With r2SCANh, we obtain for Zn2SiSe4 (space group I-42m) a calculated minimum vertical gap between the valence and conduction bands of 3.35 eV, a ρ_calc of 4.70 g/cm3 and a formation energy with respect to competing phases of 10 meV atom⁻¹.
With r²SCAN, we obtain for CsRbFe4O8 (space group R3) a total magnetic moment per atom of 0.14 Bohr magnetons per atom.
With r2SCAN+U, we obtain for double perovskite Ba2MnWO6 (space group Fm-3m) a formation enthalpy of -2.79 eV atom⁻¹.
Calculations on MgNiPtGa4 (space group P4/mmm) with r²SCAN yield an atomic volume of 15.1 Å3/atom.
With PBEsol, we obtain for potassium tetrafluoromanganate(III) (space group P-1) a largest atomic magnetic moment of 3.06 Bohr magnetons, a magnetization of 0.00 T and an energy by which FM order is favored over the best competing order of -5 meV per magnetic atom. Experiment gives KMnF4 (P21/c) an ordered moment of 2.83 μB (for Mn, 1.5 K, neutron powder diffraction).
With r²SCAN, we obtain for UIrPtGaSi (space group P4/nmm) a total magnetic moment per atom of 0.00 Bohr magnetons per atom.
With r2SCANh, we obtain for SrGaSnH (space group P3m1) a calculated minimum vertical gap between the valence and conduction bands of 1.33 eV, a ρ_calc of 5.23 g/cm3 and a formation energy with respect to competing phases of -14 meV atom⁻¹.
With r²SCAN, we obtain for YMnFe (space group Imma) a formation enthalpy of 0.07 eV atom⁻¹.
With DD-RSH-CAM with spin-orbit coupling, we obtain for CsAgH2 (space group I-42d) a calculated DD-RSH-CAM direct–fundamental gap difference Eg,dir − Eg of 0.08 eV.
With r2SCAN+rVV10, we obtain for plumbous iodide (space group Fm-3m) a calculated band-gap energy of 1.95 eV. In experiments on PbI2 (P-3m1), the band gap is 2.53 eV (low temperature, exciton energy plus binding energy, exciton spectroscopy).
Calculations on EuPtBi (space group Pnma) with PBE yield a calculated band-gap energy of 0.00 eV.
Calculations on Mn2Pt3O8 (space group R-3m) with r2SCAN+U yield a total magnetic moment per atom of 0.00 Bohr magnetons per atom.